First-principles data

formula & space group & case & measured & theory & result \\
\hline
Nb$_{3}$S$_{2}$ & I4/mmm & - & - & r2SCAN+D4 & formation energy -0.9 eV/atom \\
CaAsI & P2$_{1}$/m & - & - & r2SCAN & volume 30 Å³/atom \\
Ag$_{2}$PbZnTe$_{3}$S & Cm & - & - & r2SCAN+rVV10 & volume 30 Å³/atom \\
monoclinic BaBiO$_{3}$ & C2/m & - & BaBiO3 (orthorhombic): density 7.88 g/cm³ & r2SCAN & density 7.90 g/cm³; energy above competing phases -21 meV/atom; cohesive energy 4.56 eV/atom \\
monoclinic Cu₂CdGeSeS₃ & Cm, monoclinic & - & - & the study of doping limits (r2SCAN, against HSE06's band edges) & n-type doping limit below the conduction-band bottom 0.47 eV; p-type doping limit above the valence-band top 0.23 eV \\
PbMg$_{8}$Be$_{7}$Te$_{16}$ & I$\bar{4}$ & (114) slab & - & r2SCAN & surface energy 0.3 J/m2 \\
AuCu3-type UAl$_{3}$ & - & spin polarisation off & UAl3 (Pm-3m): volume 19.23 Å³/atom (diffraction) & r2SCAN & volume 19 Å³/atom \\
MgHgZn$_{2}$Se$_{4}$ & I$\bar{4}$2m & H$_{\mathrm{i}}$ & - & r2SCAN+rVV10 & volume that one added H atom takes up 18.3 Å³; change of the cell's net moment with one H atom added 0.00 μB \\